Calculated properties

At the DFT-PBE level, Al3Ga2As3Sb2 (space group R3m) shows an E_f of -0.29 eV per atom. According to MACE-MPA-0 (machine-learned potential), In2S3 (space group R-3c) (+1.6% biaxial strain in the (0001) plane) has a volume per atom of 23.0 Å³ per atom. Measurements on unstrained In2S3 (R-3c) find a volume of 21.83 Å³/atom (diffraction). According to WC, rhombohedral Sb (space group R-3m) has a lowest zone-center optical phonon frequency (negative if imaginary) of 92.02 cm-1. According to PET-MAD-S 1.6+D3(BJ) (machine-learned potential), W4S5Se3 (space group Cm, No. 8) (Cm configuration, 25% heteroatomic pairs) has a relative energy vs. the Cm ordering with 35% heteroatomic pairs of -0.519 meV/atom. According to GW (G0W0@LDA), CaMgAsBr (space group Pmm2, No. 25) has a calculated minimum direct band gap of 2.027 eV. At the DFT-PBEsol level, SiO2 (silicon(IV) oxide) (space group I4/mmm, No. 139) (biaxially strained by +0.5% in the (001) plane) shows a calculated minimum direct band gap of 5.503 eV. In experiments on unstrained SiO2 (P42/mnm), the optical gap is 8.75 eV (single crystal, 290 K, optical absorption threshold). At the DFT (LDA) level, Ag3Cu3Pb2 (space group Pmm2, No. 25) (with the lattice vectors of Ag3Cu3Sn2) shows a density of electronic states g(E) within roughly 0.2 eV on either side of the Fermi level of 0.246 states/eV per atom. According to DFT-PBEsol, IrRu2Co (space group P-6m2, No. 187) has a density ρ of 14.64 g/cc, a mean distance to the closest neighbouring atom of 2.554 Å, a cell length a of 2.670 Å, a cell length c of 8.328 Å and a ⟨d_NN⟩ (Ir site, 12-fold coordination) of 2.668 Å. At the MACE-MPA-0 (machine-learned potential) level, YB6 (yttrium hexaboride) (space group Pm-3m, No. 221) shows a Hill shear modulus of 50.34 GPa, a VRH Young's modulus of 137.3 GPa, a C11 of 369.3 GPa, a C12 of 67.36 GPa, a C44 of 18.84 GPa and a ν (Hill average) of 0.364. Experiment gives YB6 (Pm-3m) a Young's modulus of 383 GPa. At the PET-MAD-S 1.6 (machine-learned potential) level, Ga4AsSb3 (space group P3m1) shows an E_f of -0.25 eV per atom. According to DFT-PBEsol, TiNbMoSi6 (space group P2, No. 3) (biaxially strained by +2.4% in the (001) plane) has a calculated E_gap of 0.00 eV. At the DFT-r2SCAN level, Ac3Ge (space group P63/mmc, No. 194) (remark: doubtful) shows a density of electronic states g(E) within roughly 0.2 eV on either side of the Fermi level of 0.951 states/eV per atom. At the MACE-MPA-0 (machine-learned potential) level, Mn2CoCuGe2 (space group P-6m2, No. 187) shows a C44 of 40.33 GPa, a ν (Hill average) of 0.302, a polycrystalline longitudinal sound velocity of 4.910 km s⁻¹, an aggregate shear-wave velocity V_S of 2.615 km s⁻¹ and a Debye temperature from elastic wave velocities of 368.0 K. At the WC level, ScAlO3 (space group R3c) shows a calculated minimum direct band gap of 4.814 eV. According to HSE06@PBE, MgCdCl2Br2 (space group Cm) has a calculated E_gap of 4.48 eV. At the DFT-PBE level, Ni3GeSi2 (space group Pmm2) (+1% biaxial strain in the (001) plane) shows a density of electronic states g(E) within roughly 0.4 eV on either side of the Fermi level of 0.309 states/eV per atom, an energy relative to the unstrained structure of 2.126 meV/atom and a mean in-plane normal stress in the tension-positive convention of 2.779 GPa. According to DFT (LDA), Ba (elemental barium) (space group P6/mmm, No. 191) has a calculated E_gap of 0.00 eV. Experiment gives Ba (Im-3m) a band gap of 0 eV (a metal, no gap). At the DFT-r2SCAN level, HfAg5Sn2 (space group Pmm2, No. 25) (biaxially strained by +2% in the (100) plane) shows a cell length a of 4.621 Å, a b-axis lattice constant of 6.009 Å, a cell length c of 5.724 Å, a density ρ of 9.981 g/cc, a mean distance to the closest neighbouring atom of 2.914 Å and a distance from hafnium to the closest atom in its first coordination shell of 2.942 Å. According to PET-OMAD-S (machine-learned potential), La2NP (space group R-3m) has an E_f of -1.28 eV per atom. According to DFT-PBE, MoAl5 (space group R-3c) has a volume per atom of 15.5 Å³ per atom. As measured, MoAl5 (R-3c) has a volume of 15.47 Å³/atom (diffraction). According to DFT-PBEsol, Ga2AsSb (space group P-4m2) (at 1 GPa) has a cell length a of 4.161 Å, a cell length c of 11.69 Å, a density ρ of 5.516 g/cc, a mean distance to the closest neighbouring atom of 2.529 Å, a distance from gallium to the closest atom in its first coordination shell of 2.485 Å and a distance from gallium to the furthest atom in its first coordination sphere of 2.601 Å. At the DFT (LDA) level, rock-salt hafnium(III) nitride (space group Fm-3m, No. 225) (-3% strain along [001], no Poisson relaxation) shows a density of electronic states g(E) within roughly 0.2 eV on either side of the Fermi level of 0.292 states/eV per atom and a Fermi velocity averaged over the Fermi surface of 11.09 10⁵ m/s. According to DFT-PBE, Mn3Fe3GaSi (space group R3m, No. 160) (+1.5% [0001] uniaxial strain) (remark: doubtful) has a volume per atom of 11.7 Å³ per atom. According to LDA (VWN), LuInGa2O6 (space group R3, No. 146) (with the lattice vectors of ScInGa2O6) has a calculated E_gap of 2.59 eV.